When Al on Mg's site in Mg2SnSiP4 (space group I-4) (site 2a at 0 0 0, in the growth that favours it most) is calculated with r²SCAN with HSE06 band edges (remark: further charges may be stable), the formation energy with the Fermi level at midgap is 0.21 eV.

When a Dy_Mg center in Mg2HfO4 (space group C2/m, monoclinic) is calculated with r²SCAN with HSE06 band edges (remark: further charges may be stable; 4f levels left out), the (+/0) charge transition level above the VBM is 4.64 eV and the (+/0) charge transition level below the CBM is 0.85 eV.

We ran r²SCAN+rVV10 on ordered Mg0.75Cd0.25Te (space group P-4m2, tetragonal) and found that its calculated direct band gap is 2.46 eV and its bandgap calculated with spin–orbit coupling (SOC) is 2.21 eV. Experiment gives Mg0.75Cd0.25Te (alloy, F-43m) a band gap of 2.8 eV (film).

When Si on Mg's site in Ba2MgSi2O7 (space group P-421m) (in the growth that favours it most) is calculated with r²SCAN with HSE06 band edges (remark: further charges may be stable), the E_f(q = +2, E_F = E_VBM) is -6.80 eV, the E_f(q = +1, E_F = E_VBM) is -1.87 eV and the E_f(q = 0, E_F = E_VBM) is 2.62 eV.

We ran r²SCAN+rVV10 with HSE06 band edges on a Ge_S center in layered monoclinic germanium disulfide (site multiplicity 4, Wyckoff letter e, coordinates 0.33 0.03 0.8) and found that its (2+/0) charge transition level above the VBM is 0.94 eV, its (2+/0) charge transition level below the CBM is 2.53 eV, its (-/2-) charge transition level above the VBM is 2.48 eV and its (-/2-) charge transition level below the CBM is 0.99 eV.

We ran r²SCAN with HSE06 band edges on a Gd_Mg center in ordered MgSe0.5S0.5 (space group P3m1, trigonal) (crystallographic site 1a located at 0, 0, 0) (remark: further charges may be stable; 4f levels left out) and found that its (+/0) charge transition level above the VBM is 3.27 eV and its (+/0) charge transition level below the CBM is 0.59 eV.

We ran r²SCAN with HSE06 band edges on Mg on Li's site in RbLiHfS3 (space group Cmcm) (in the growth that favours it most) (remark: further charges may be stable) and found that its E_f(q = +1, E_F = E_VBM) is -1.70 eV and its E_f(q = 0, E_F = E_VBM) is 0.80 eV.

When the (110) facet of Ni7Pt (space group Fm-3m, cubic) (terminated by 4 Ni, with Ni3Pt beneath and, on the other side, Ni3Pt-terminated, with 4 Ni beneath) is calculated with r²SCAN, the average surface energy of the two slab faces is 2.32 J m-2 and the isotropic part of the mean tensile surface stress is 2.0 N/m.

When a Ni_Li center in LiAg2PS4 (space group I-42m, tetragonal) is calculated with r²SCAN with HSE06 band edges (remark: further charges may be stable), the ZPL (e⁻ capture at q = +1) is 2.06 eV, the Franck-Condon shift d_FC for capture of an electron by a center of charge +1 is 0.30 eV, the mean phonon energy of the q → q − 1 electron-capture transition with q = +1 is 35 meV, the lower bound on the electron–phonon coupling strength (Huang–Rhys S) for electron capture at defect charge +1 is 8.6, the classical barrier for nonradiative electron capture in the +1 charge state is 2.56 eV and the emission peak energy for radiative electron capture in charge state +1 is 1.76 eV.

When a F_O-Sn_Zn pair in zinc oxide (ZnO) is calculated with HSE, the (3+/+) charge transition level above the VBM is 1.43 eV and the (3+/+) charge transition level below the CBM is 1.11 eV.

We ran HSE on an O_As-V_As pair in gallium arsenide (GaAs) (remark: the host may rearrange around O_As–v_As(+2); O_As–v_As can rearrange into a lower defect; shallow levels aren't counted) and found that its highest thermodynamically stable charge state is 2 e.

We ran r²SCAN on a S_O-Sn_Hf pair in monoclinic hafnia (space group P2_1/c, monoclinic) (remark: the host may rearrange around S_O–Sn_Hf(+6); S_O–Sn_Hf(+6) may not be converged; the host may rearrange around S_O(+6); S_O(+6) may not be converged; a level of S_O–Sn_Hf may be missing) and found that its pair binding energy for (S_O-Sn_Hf)^{6+} from S_O^{6+} + Sn_Hf^{0} (> 0 is attractive) is 0.25 eV.

When the (121) surface of HoFeO3 (space group Pnma) (ending in O over 2 O, O and O, from the bulk band edges) is calculated with r²SCAN+U (remark: 4f levels left out), the ionization potential (IP) is 6.6 eV.

We ran r²SCAN on the (001) facet of alpha-copper(II) iodate (I-terminated, with O and O beneath) and found that its local magnetic moment of the topmost Cu atoms is 0.66 Bohr magnetons.

When O on Te's site in marcasite-type RuTe2 (space group Pnnm) (in the growth that favours it most) is calculated with r²SCAN with HSE06 band edges (remark: further charges may be stable), the formation energy with the Fermi level at midgap is 2.82 eV.

We ran r²SCAN+rVV10 on the (110) facet of As2SeS2 (space group P2_1/c, monoclinic) (As-terminated, with Se beneath) and found that its γ_surf is 0.3 J m-2.

We ran r²SCAN+rVV10 with HSE06 band edges on a Cl_S center in orthorhombic silicon disulfide (optimal growth conditions for forming the defect) and found that its E_f(q = +1, E_F = E_VBM) is -0.15 eV, its E_f(q = 0, E_F = E_VBM) is 1.85 eV and its E_f(q = -1, E_F = E_VBM) is 4.74 eV.

We ran HSE on the (010) surface of farringtonite Mg3(PO4)2 (space group P21/c) (ending in half a plane of Mg over O, from the bulk band edges) and found that its ionization potential (IP) is 7.7 eV.

When P on Si's site in Hg2GeSiAs4 (space group I-4) is calculated with r²SCAN+rVV10 with HSE06 band edges, the (+/0) charge transition level above the VBM is 0.09 eV and the (+/0) charge transition level below the CBM is 0.00 eV.

When a F_Se center in Ag2Ga2Te3Se (space group C2, monoclinic) is calculated with r²SCAN+rVV10 with HSE06 band edges, the ZPL (e⁻ capture at q = 0) is 0.85 eV, the Franck-Condon shift d_FC for capture of an electron by a center of charge 0 is 0.85 eV, the mean phonon energy of the q → q − 1 electron-capture transition with q = 0 is 15 meV, the lower bound on the electron–phonon coupling strength (Huang–Rhys S) for electron capture at defect charge 0 is 58.1 and the classical barrier for nonradiative electron capture in the 0 charge state is 0.00 eV.

When the (102) facet of BaPr2MnS5 (space group I4/mcm, tetragonal) (Pr-terminated, with S beneath, from the bulk band edges) is calculated with r²SCAN (remark: 4f levels left out), the electron affinity (EA) is 3.5 eV.

When diffusion of the Be_Y-V_Y complex in rhombohedral yttrium oxyfluoride (-4 charge state) is calculated with HSE (remark: The guest and the vacancy have formal charges of one sign, so they may repel, and be kept together only by the definition; The lowest form's or the saddle's largest moves, in the smaller cell and then in HSE06, add up to over 0.8 Å, so HSE06's value is less sure), the migration energy for two-dimensional diffusion in the (0 0 1) plane is 2.29 eV.

We ran r²SCAN+rVV10 on the (010) facet of Ag(NH3)Br (space group P2_1/m, monoclinic) (H-terminated, with AgNHBr beneath) and found that its tensile surface stress τ averaged over in-plane directions is 0.2 N/m.

We ran r²SCAN+rVV10 on InCrTe4 (space group C2/m, monoclinic) and found that its V/N is 28 A^3/atom.

We ran HSE on an As_N-Be_i pair in gallium nitride (GaN) and found that its pair binding energy for Fermi level at the valence band maximum (> 0 is attractive) is -0.30 eV and its pair binding energy for Fermi level in the middle of the gap (> 0 is attractive) is 0.10 eV.

When a Ru_Ti center in rhombohedral BTO is calculated with HSE, the (0/-) charge transition level above the VBM is 2.37 eV, the (0/-) charge transition level below the CBM is 1.83 eV, the (-/2-) charge transition level above the VBM is 2.76 eV and the (-/2-) charge transition level below the CBM is 1.44 eV.

When a Sr_i center in cubic STO (optimal growth conditions for forming the defect) is calculated with r²SCAN with HSE06 band edges (remark: further charges may be stable; The perfect crystal gains by a distortion that a defect or a carrier set off in another calculation, so it is probably unstable at 0 K, and these numbers are for the undistorted form), the formation energy with the Fermi level at midgap is 3.13 eV.

We ran HSE on S on O's site next to Zn on Ga's site in beta-Ga2O3 (space group C2/m) and found that its (3+/+) charge transition level above the VBM is 1.74 eV, its (3+/+) charge transition level below the CBM is 2.45 eV, its (+/-) charge transition level above the VBM is 1.97 eV and its (+/-) charge transition level below the CBM is 2.22 eV.

When a V_O center in Na8Si7O18 (space group R-3m, rhombohedral) (18h site at (0.08, 0.92, 0.09)) is calculated with DD-RSH-CAM (remark: The perfect crystal gains by a distortion that a defect or a carrier set off in another calculation, so it is probably unstable at 0 K, and these numbers are for the undistorted form), the (2+/+) charge transition level above the VBM is 4.33 eV, the (2+/+) charge transition level below the CBM is 4.91 eV, the (+/0) charge transition level above the VBM is 5.48 eV, the (+/0) charge transition level below the CBM is 3.76 eV, the (0/-) charge transition level above the VBM is 8.43 eV and the (0/-) charge transition level below the CBM is 0.81 eV.

We ran r²SCAN+rVV10 on the (011) surface of C5H6O6U (space group P21/c) (ending in half a plane of O over H) and found that its E − E_VBM of occupied surface states is 1.25 eV and its tensile surface stress τ averaged over in-plane directions is 0.0 N/m.

When an O_S center in antimony sulfide (Sb2S3) (space group C2/m, monoclinic) (4i site at (0.29, 0, 0.37), under the growth conditions most favorable for the defect) is calculated with r²SCAN+rVV10 with HSE06 band edges (remark: further charges may be stable), the E_f(q = +2, E_F = E_VBM) is 1.29 eV, the E_f(q = 0, E_F = E_VBM) is 0.68 eV and the E_f(q = -2, E_F = E_VBM) is 3.32 eV.

We ran r²SCAN+rVV10 with HSE06 band edges on a N_Se center in InSiSe3 (space group P-31m, trigonal) and found that its (+/-) charge transition level above the VBM is 1.04 eV and its (+/-) charge transition level below the CBM is 0.60 eV.